Within HSE06+D3, LaOs2 in P63/mmc is found to have a formation energy from the elements of -0.03 eV/atom.
In<sub>2</sub>BP<sub>3</sub>O<sub>12</sub> in P6<sub>3</sub>/m, #176 was studied in B3LYP, where its formation energy from the elements equals -2.27 eV/atom.
weissbergite (TlSbS2) in P-1 was studied in rev-vdW-DF2, where its formation energy from the elements equals -0.38 eV/atom.
Within HSE06+D3, Cd4As2I3 in Pa-3 is found to have a formation energy from the elements of -0.40 eV/atom.
RbOs2O6 in Fd-3m was studied in revTPSS, where its formation energy from the elements equals -1.12 eV/atom.
tetragonal LaOCl in P4/nmm, #129 was studied in r²SCAN0, where its formation energy from the elements equals -3.60 eV/atom. As measured, LaOCl (P4/nmm) has a formation enthalpy of -1014 kJ/mol (powder, average of published experimental values).
Within r²SCAN+rVV10, pyrite-type SiP<sub>2</sub> in Pa-3, #205 is found to have a formation energy from the elements of -0.17 eV/atom.
Within r²SCAN+D4, NZP-type RbTi<sub>2</sub>(PO<sub>4</sub>)<sub>3</sub> is found to have a formation energy from the elements of -2.82 eV/atom.
Cs<sub>3</sub>Nb<sub>2</sub>AsSe<sub>11</sub> in Cc, #9 was studied in vdW-DF2, where its formation energy from the elements equals -0.80 eV/atom.
Within vdW-DF2, CdGeP<sub>2</sub> chalcopyrite is found to have a formation energy from the elements of -0.11 eV/atom. Experiment gives it a formation enthalpy of -97.2 kJ/mol.
Within r²SCAN+D3, hexagonal YInO<sub>3</sub> in P6<sub>3</sub>cm, #185 is found to have a formation energy from the elements of -2.90 eV/atom.
HfAu in P4/nmm, #129 was studied in HSE06, where its formation energy from the elements equals -0.55 eV/atom.